Computed values

formula	symmetry	system	functional	remark	result	experimental value
Ca$_{2}$MoN$_{4}$Sr	Pmn2$_{1}$	P = 4 GPa	N12	-	mean atomic volume 14.4 Å³ per atom	-
BaNiPb$_{2}$	Cmcm	-	hybrid DFT (HSE06)	-	calculated band gap 0.00 eV	-
Co$_{2}$P$_{2}$Y	P4/nmm	-	PET-OMat-S (machine-learned potential)	-	formation energy -1.02 eV atom⁻¹	-
BaYCu2Ga2	P-3m1	-	DFT-PBEsol	-	mean atomic volume 22.0 Å³ per atom	-
C$_{2}$H$_{6}$N$_{4}$Se$_{2}$	P2$_{1}$/c	+1.5% (001) biaxial strain	rVV10	-	mean atomic volume 11.5 Å³ per atom	-
CuLa$_{2}$N$_{3}$	Immm	-	DFT (r2SCAN)	-	N(E) within ~0.2 eV of E$_{F}$ 0.496 states/eV per atom; maximum local spin moment 0.151 μB	-
KLiS$_{2}$Zn	I$\bar{4}$m2	in the unit cell of RbLiZnS$_{2}$	PBEsol0	-	calculated band gap 4.25 eV	-
KRhSe$_{2}$	R$\bar{3}$m	under uniaxial strain of -1% in the [0001] direction	hybrid DFT (HSE06)	-	mean atomic volume 22.6 Å³ per atom	-
IrNb$_{2}$O$_{8}$Ru	Imm2	+1.5% (001) biaxial strain	DFT (LDA)	-	N(E) within ~0.4 eV of E$_{F}$ 0.345 states/eV per atom; DOS spin polarization near E$_{F}$ -8.52 %; maximum local spin moment 0.321 μB; strain energy 6.194 meV per atom; mean in-plane stress σ$_{∥}$ (positive = tensile) 6.221 GPa	-
S$_{3}$Sc$_{2}$	R$\bar{3}$m	-	r2SCAN+D3(BJ)	-	mean atomic volume 22.3 Å³ per atom	-
FeRhPd2	P4/mmm	-	WC	-	calculated band gap 0.00 eV	-
ilmenite-type ZnSnO3	R-3	-0.5% uniaxial strain along [0001]	DFT (LDA)	-	hole effective mass (harmonic mean over directions) 2.103 mₑ	-
HfSe$_{3}$	P2$_{1}$/m	under uniaxial strain of +1% in the [100] direction	rev-vdW-DF2	doubtful: the gap is so narrow that the bands may be crossed or inverted	calculated band gap 0.05 eV	unstrained HfSe3 (ZrSe3 type, P21/m): optical gap 1.02 eV (diffuse reflectance spectroscopy)
tetragonal BCr	-	-	DFT-PBEsol	-	mean atomic volume 8.1 Å³ per atom	BCr (Cmcm): volume 8.55 Å³/atom (diffraction)
Mg$_{7}$PbS$_{6}$Se$_{2}$	P3m1	-	r2SCANh	-	calculated band gap 2.34 eV	-
MnP$_{2}$PdY	I$\bar{4}$m2	in the unit cell of YMnNiP$_{2}$	hybrid DFT (HSE06)	-	calculated band gap 0.00 eV	-
Ba$_{3}$Ge$_{2}$O$_{8}$Sr	Amm2	-	hybrid DFT (HSE06)	-	calculated band gap 4.29 eV	-
SbGaSeTe2	R3m	-	r2SCAN+rVV10	doubtful: it includes the strain energy of another functional's geometry	formation energy -0.24 eV atom⁻¹	-
CsBiF4	C2	-	DFT (r2SCAN)	-	mean atomic volume 20.4 Å³ per atom	-
Mg2Cd3SeTe4	I4mm	-	r2SCAN-L	-	N(E) within ~0.2 eV of E$_{F}$ 0.252 states/eV per atom	-
AlB2-type B$_{2}$Cr	P6/mmm	-1.5% (0001) biaxial strain	DFT (LDA)	-	minimum optical phonon frequency ω$_{min}$ at the Γ point (imaginary modes negative) 442.1 1/cm	-
BiCu$_{2}$InSn	C2/m	in the unit cell of InAu$_{2}$SnBi	r2SCAN+SOC	-	N(E) within ~0.2 eV of E$_{F}$ 0.403 states/eV per atom	-
AuCu$_{4}$Sn	C2	-	DFT-PBEsol	-	mean atomic volume 14.0 Å³ per atom	-
CdMg$_{6}$Ni$_{8}$Zn	Cmmm	-	optPBE-vdW	-	N(E) within ~0.4 eV of E$_{F}$ 0.432 states/eV per atom	-